formula	space group	measured	theory	result
BaB2O4	R3c	-	r2SCAN meta-GGA	formation enthalpy -2.89 eV/atom
Au2BaO2	I4_1/amd	-	r2SCAN+rVV10	average volume per atom 18.7 A^3/atom
Si(BO3)Cl	R3	-	optB86b-vdW	calculated band gap of the free-standing monolayer 6.17 eV
B2MnO4	I4_122	-	r2SCAN+U+rVV10	average volume per atom 8.1 A^3/atom
In2Os4PPt4	P4/mmm	-	r2SCAN meta-GGA	formation enthalpy 0.00 eV/atom
Cl6LiMnRu	P312	-	r2SCAN+U+rVV10	formation enthalpy -1.33 eV/atom
BH6Sc	Pban	-	DFT (PBE)	net spin moment 0.00 μB/atom
FeO2	C2	-	r2SCAN+U	crystallographic density D_x 4.20 g/cm3
CeMg2Si2	P4/mmm	-	r2SCAN meta-GGA	crystallographic density D_x 3.88 g/cm3; energy relative to the most stable decomposition products -12 meV atom⁻¹; crystal binding energy relative to isolated atoms 3.83 eV/atom; DOS at the Fermi level 0.65 per eV per atom
Ag3F8	P-1	Ag3F8 (P21/c): volume = 13.71 Å³/atom (diffraction)	r2SCANh	average volume per atom 14.1 A^3/atom
CsFeO2	Cmce	CsFeO2 (Pbca): ordered moment = 3.9 μB (for Fe, neutron powder diffraction)	DFT (PBE)	maximum on-site magnetic moment 3.09 μB; volume magnetization μ_0M 0.00 T; ferromagnetic stabilization energy relative to the lowest competing magnetic order -598 meV per magnetic atom
BaCO3	P63/m	-	r2SCAN+rVV10	net spin moment 0.00 μB/atom
MgTi(BO3)2	R-3	-	DFT (PBE)	average volume per atom 9.4 A^3/atom
Au2Cu2GdMg4	I4/mmm	-	r2SCAN meta-GGA	crystallographic density D_x 7.84 g/cm3; energy relative to the most stable decomposition products 109 meV atom⁻¹; crystal binding energy relative to isolated atoms 3.17 eV/atom; DOS at the Fermi level 0.40 per eV per atom
Cr3O12Y2	P1	-	r2SCAN+U	net spin moment 0.00 μB/atom
BNTa3	Pnma	-	DFT (PBE)	average volume per atom 12.7 A^3/atom